KCP (Cc, No. 9) was studied in DFT (r2SCAN), where its unit-cell edge length a equals 8.289 angstrom, its unit cell dimension b equals 4.671 angstrom, its lattice parameter c equals 9.625 angstrom, its density equals 1.488 g cm⁻³, its average nearest-neighbor distance equals 2.044 angstrom and its lattice parameter β (conventional cell) equals 100.5 °.
In experiments on unstrained NaHS (R-3m), the density is 1.79 g/cm³ (298 K). Within DFT (r2SCAN), sodium bisulfide (NaHS) (I4/m, No. 87) ((001) in-plane biaxial strain of -2.4%) is found to have a unit-cell edge length a of 7.131 angstrom, a lattice parameter c of 7.844 angstrom, a density of 1.867 g cm⁻³, an average nearest-neighbor distance of 1.860 angstrom, a minimum distance from H to its nearest neighbors of 1.357 angstrom and a longest H–X distance (X = first-shell neighbor) of 1.357 angstrom.
Within r2SCAN+D3(BJ), BiSbAlS4Br (Cm, No. 8) ((001) in-plane biaxial strain of -2.4%) is found to have a unit-cell edge length a of 11.76 angstrom, a unit cell dimension b of 3.637 angstrom, a lattice parameter c of 9.630 angstrom, a density of 5.102 g cm⁻³, an average nearest-neighbor distance of 2.537 angstrom and a minimum distance from Al to its nearest neighbors of 2.395 angstrom.
Within DFT (r2SCAN), Ir3Zn (Cmmm, No. 65) is found to have a unit-cell edge length a of 5.396 angstrom, a unit cell dimension b of 7.676 angstrom, a lattice parameter c of 2.713 angstrom, a density of 18.97 g cm⁻³ and an average nearest-neighbor distance of 2.698 angstrom.
Within DFT (r2SCAN), Co3Si (Pm-3m, No. 221) is found to have a unit-cell edge length a of 3.515 angstrom, a density of 7.832 g cm⁻³, an average nearest-neighbor distance of 2.486 angstrom and an average distance between Si and its 12 nearest neighbours of 2.486 angstrom.
Within DFT (r2SCAN), Ti4Pt4Ge3Si (Amm2) is found to have a unit-cell edge length a of 4.190 angstrom, a unit cell dimension b of 8.383 angstrom, a lattice parameter c of 11.86 angstrom, a density of 9.712 g cm⁻³ and an average nearest-neighbor distance of 2.551 angstrom.
In experiments on SnO (P4/nmm), a = 3.802, c = 4.836 Å (litharge type (B10), 299 K) and the density is 6.45 g/cm³ (tP4). alpha-stannous oxide was studied in r2SCAN+D3(BJ), where its unit-cell edge length a equals 3.795 angstrom, its lattice parameter c equals 4.784 angstrom, its density equals 6.494 g cm⁻³, its average nearest-neighbor distance equals 2.217 angstrom, its minimum distance from O to its nearest neighbors equals 2.217 angstrom and its longest O–X distance (X = first-shell neighbor) equals 2.217 angstrom.
Within DFT (r2SCAN), Cs3RbPd2Te4 (C2) (at 2 GPa) is found to have a unit-cell edge length a of 9.051 angstrom, a unit cell dimension b of 10.87 angstrom, a lattice parameter c of 8.050 angstrom, a density of 5.657 g cm⁻³, an average nearest-neighbor distance of 3.072 angstrom and a minimum distance from Pd to its nearest neighbors of 2.645 angstrom.
Within DFT (r2SCAN), Pt2Al (I4/mmm, No. 139) is found to have a unit-cell edge length a of 2.849 angstrom, a lattice parameter c of 10.78 angstrom, a density of 15.83 g cm⁻³ and an average nearest-neighbor distance of 2.585 angstrom.
Y6C3Se2S (C2/m, No. 12) was studied in DFT (r2SCAN), where its unit-cell edge length a equals 6.504 angstrom, its unit cell dimension b equals 11.26 angstrom, its lattice parameter c equals 6.847 angstrom, its density equals 5.301 g cm⁻³, its average nearest-neighbor distance equals 2.620 angstrom and its lattice parameter β (conventional cell) equals 108.4 °.
Within DFT (r2SCAN), Sn2SiGe3 (Cm, No. 8) is found to have a unit-cell edge length a of 13.85 angstrom, a unit cell dimension b of 4.198 angstrom, a lattice parameter c of 5.952 angstrom, a density of 5.127 g cm⁻³, an average nearest-neighbor distance of 2.484 angstrom and a lattice parameter β (conventional cell) of 115.2 °.
Within rVV10, TlGaSSe (P63mc, No. 186) ((0001) in-plane biaxial strain of +3.6%) is found to have a unit-cell edge length a of 4.064 angstrom, a lattice parameter c of 15.81 angstrom, a density of 5.658 g cm⁻³, an average nearest-neighbor distance of 2.611 angstrom, a minimum distance from Tl to its nearest neighbors of 2.701 angstrom and a longest Tl–X distance (X = first-shell neighbor) of 2.747 angstrom.
Within DFT (r2SCAN), NaYSeTe (I212121, No. 24) is found to have a unit-cell edge length a of 7.504 angstrom, a unit cell dimension b of 7.560 angstrom, a lattice parameter c of 9.537 angstrom, a density of 3.910 g cm⁻³, an average nearest-neighbor distance of 2.829 angstrom and a minimum distance from Te to its nearest neighbors of 2.966 angstrom.
When LiGaS2 (Pna21) is measured, the density is 2.94 g/cm³ (calculated X-ray density). lithium gallium sulfide (LiGaS2) (I-42d, No. 122) was studied in DFT (r2SCAN), where its unit-cell edge length a equals 5.576 angstrom, its lattice parameter c equals 10.28 angstrom, its density equals 2.926 g cm⁻³, its average nearest-neighbor distance equals 2.319 angstrom and its average distance between S and its 4 nearest neighbours equals 2.355 angstrom.
Within DFT (r2SCAN), BeZn4S4Te (R3m, No. 160) is found to have a unit-cell edge length a of 3.847 angstrom, a lattice parameter c of 47.36 angstrom, a density of 4.320 g cm⁻³ and an average nearest-neighbor distance of 2.294 angstrom.
When unstrained AgInSe2 (chalcopyrite, I-42d) is measured, a = 6.102, c = 11.69 Å (298 K) and the density is 5.81 g/cm³ (X-ray). chalcopyrite silver indium diselenide (I-42d, No. 122) (-4.5% axial strain in the [110] direction) was studied in hybrid DFT (HSE06), where its unit-cell edge length a equals 6.032 angstrom, its lattice parameter c equals 12.26 angstrom, its density equals 5.673 g cm⁻³, its average nearest-neighbor distance equals 2.610 angstrom, its minimum distance from Se to its nearest neighbors equals 2.595 angstrom and its longest Se–X distance (X = first-shell neighbor) equals 2.656 angstrom.
Within DFT (r2SCAN), HfCoNiSi3 (R3m, No. 160) (6 GPa) is found to have a unit-cell edge length a of 3.821 angstrom, a lattice parameter c of 19.87 angstrom, a density of 7.541 g cm⁻³, an average nearest-neighbor distance of 2.320 angstrom, a minimum distance from Co to its nearest neighbors of 2.302 angstrom and a longest Co–X distance (X = first-shell neighbor) of 2.521 angstrom.
Within hybrid DFT (HSE06), MgZn2In2Se6 (P1, No. 1) ((100) in-plane biaxial strain of +1%) is found to have a unit-cell edge length a of 7.109 angstrom, a unit cell dimension b of 7.194 angstrom, a lattice parameter c of 7.910 angstrom, a density of 4.777 g cm⁻³, an average nearest-neighbor distance of 2.506 angstrom and a minimum distance from Zn to its nearest neighbors of 2.397 angstrom.
Within DFT-PBEsol, Ag2AsS3 (Imm2, No. 44) ((100) in-plane biaxial strain of -4.5%) is found to have a unit-cell edge length a of 4.540 angstrom, a unit cell dimension b of 10.92 angstrom, a lattice parameter c of 4.902 angstrom, a density of 5.286 g cm⁻³, an average nearest-neighbor distance of 2.327 angstrom and a minimum distance from As to its nearest neighbors of 2.216 angstrom.
Within DFT (r2SCAN), SrLa2SnO6 (R-3, No. 148) is found to have a unit-cell edge length a of 6.122 angstrom, a lattice parameter c of 14.45 angstrom, a density of 6.162 g cm⁻³ and an average nearest-neighbor distance of 2.173 angstrom.
Within hybrid DFT (HSE06), CdZn3S3Te (P3m1, No. 156) (-1.5% axial strain in the [1-100] direction) is found to have a unit-cell edge length a of 4.005 angstrom, a lattice parameter c of 13.32 angstrom, a density of 4.728 g cm⁻³, an average nearest-neighbor distance of 2.409 angstrom, a minimum distance from S to its nearest neighbors of 2.329 angstrom and a longest S–X distance (X = first-shell neighbor) of 2.545 angstrom.
InSn (Pm-3m) was studied in DFT (r2SCAN), where its unit-cell edge length a equals 3.783 angstrom, its density equals 7.161 g cm⁻³ and its average nearest-neighbor distance equals 3.276 angstrom.
When Si (Cmcm) is measured, a = 3.815, b = 10.684, c = 12.628 Å (single crystal, 100 K, single-crystal X-ray diffraction, on the paper's own axes). When unstrained Si (Si24, Cmcm) is measured, the density is 2.163 g/cm³. open-framework elemental silicon (Si24) ((010) in-plane biaxial strain of +0.5%) was studied in hybrid DFT (HSE06), where its unit-cell edge length a equals 3.848 angstrom, its unit cell dimension b equals 10.67 angstrom, its lattice parameter c equals 12.75 angstrom, its density equals 2.138 g cm⁻³, its average nearest-neighbor distance equals 2.343 angstrom and its minimum distance from Si to its nearest neighbors equals 2.335 angstrom.
In2GaAlO6 (P-6m2, No. 187) was studied in DFT (r2SCAN), where its unit-cell edge length a equals 3.293 angstrom, its lattice parameter c equals 11.97 angstrom, its density equals 6.237 g cm⁻³, its average nearest-neighbor distance equals 1.962 angstrom, its minimum distance from In to its nearest neighbors equals 2.183 angstrom and its longest In–X distance (X = first-shell neighbor) equals 2.183 angstrom.
As measured, Fe3Ga (Fm-3m) has a = 5.812 Å. D03 Fe3Ga (Fm-3m, No. 225) was studied in DFT (r2SCAN), where its unit-cell edge length a equals 5.797 angstrom, its density equals 8.091 g cm⁻³ and its average nearest-neighbor distance equals 2.510 angstrom.
Ta3Rh5 (Cmmm, No. 65) was studied in DFT (r2SCAN), where its unit-cell edge length a equals 7.562 angstrom, its unit cell dimension b equals 8.120 angstrom, its lattice parameter c equals 3.960 angstrom, its density equals 14.44 g cm⁻³, its average nearest-neighbor distance equals 2.671 angstrom and its minimum distance from Rh to its nearest neighbors equals 2.638 angstrom.
Within hybrid DFT (HSE06), Y2C3N6 (C2/m) is found to have a unit-cell edge length a of 14.30 angstrom, a unit cell dimension b of 3.792 angstrom, a lattice parameter c of 5.202 angstrom, a density of 3.528 g cm⁻³, an average nearest-neighbor distance of 1.420 angstrom and a lattice parameter β (conventional cell) of 96.05 °.
Within DFT-PBEsol, Cs2AgTaSe4 (Fddd) (+2% uniaxial strain along [010]) is found to have a unit-cell edge length a of 6.015 angstrom, a unit cell dimension b of 14.74 angstrom, a lattice parameter c of 24.89 angstrom, a density of 5.239 g cm⁻³, an average nearest-neighbor distance of 2.745 angstrom and a minimum distance from Ag to its nearest neighbors of 2.614 angstrom.
In the lab, LiAg2Ge (Fm-3m) shows a = 6.326 Å (diffraction). Within DFT-PBEsol, LiAg2Ge (Fm-3m, No. 225) is found to have a unit-cell edge length a of 6.301 angstrom, a density of 7.840 g cm⁻³ and an average nearest-neighbor distance of 2.728 angstrom.
In experiments on CN (Pnnm), a = 3.935 Å (single crystal, synchrotron single-crystal XRD, on the paper's own axes). Within hybrid DFT (HSE06), CN (Pnnm, No. 58) ((010) in-plane biaxial strain of -1.5%) is found to have a unit-cell edge length a of 3.853 angstrom, a unit cell dimension b of 5.306 angstrom, a lattice parameter c of 2.321 angstrom, a density of 3.641 g cm⁻³, an average nearest-neighbor distance of 1.408 angstrom and a minimum distance from C to its nearest neighbors of 1.408 angstrom.
Within DFT (r2SCAN), Cs2Pd2PtSe4 (Fmmm, No. 69) ((010) in-plane biaxial strain of +1.5%) is found to have a unit-cell edge length a of 6.617 angstrom, a unit cell dimension b of 11.25 angstrom, a lattice parameter c of 14.62 angstrom, a density of 6.038 g cm⁻³, an average nearest-neighbor distance of 2.766 angstrom and a minimum distance from Cs to its nearest neighbors of 3.799 angstrom.
Experimentally, SnS (Pnma) has a = 11.19, b = 3.98, c = 4.33 Å (295 K, synchrotron powder XRD, on the paper's own axes). Experimentally, unstrained SnS (herzenbergite, Pnma) has a density of 5.2 g/cm³ (from X-ray cell). Within DFT (r2SCAN), α-tin(II) sulfide (Pnma, No. 62) (+2% axial strain in the [001] direction) is found to have a unit-cell edge length a of 11.33 angstrom, a unit cell dimension b of 3.930 angstrom, a lattice parameter c of 4.641 angstrom, a density of 4.844 g cm⁻³, an average nearest-neighbor distance of 2.634 angstrom and a minimum distance from S to its nearest neighbors of 2.634 angstrom.